With DFT (PBEsol), we obtain for rhombohedral YAuTe2 (R-3m, no. 166) an incompressibility of 38 GPa.
With r²SCAN+rVV10, we obtain for MgCdZn2O4 (Pmm2) (remark: without LO-TO splitting) a highest-frequency Γ mode without LO–TO splitting of 570 cm-1.
With DFT (r2SCAN), we obtain for tetragonal BaHAt (P4/nmm, no. 129) a static dielectric constant of 10.
With MACE-MPA-0 (machine-learned potential), we obtain for orthorhombic Sr2Nb2S7 (Cmc21, no. 36) (remark: doubtful: it relaxed to a cell whose proportions differ from the given one's by over 8%) an incompressibility of 42 GPa.
Calculations on cubic RuAgZn2 (Fm-3m, no. 225) with DFT (PBEsol) (remark: without LO-TO splitting) yield a highest-frequency Γ mode without LO–TO splitting of 206 cm-1.
With HISS, we obtain for monoclinic Ag2SiS3 (Cc, no. 9) (-3% uniaxial strain parallel to [010]) an atomic volume of 21 Å³ per atom.
Calculations on SiS2 (Pna21) (+1.5% biaxial strain in the (001) plane, other dimensions held) with DFT (r2SCAN) (remark: without LO-TO splitting) yield a highest-frequency Γ mode without LO–TO splitting of 568 cm-1. As measured, unstrained SiS2 (bulk chain structure of edge-sharing tetrahedra, Ibam) has a highest zone-centre phonon of 630 cm⁻¹ (Raman).
With DFT-LDA, we obtain for tetragonal YV2Al4 (I4/mmm, no. 139) (at the lattice parameters of YNb2Al4) a DOS near EF (about ±0.2 eV) of 0.628 states/eV per atom.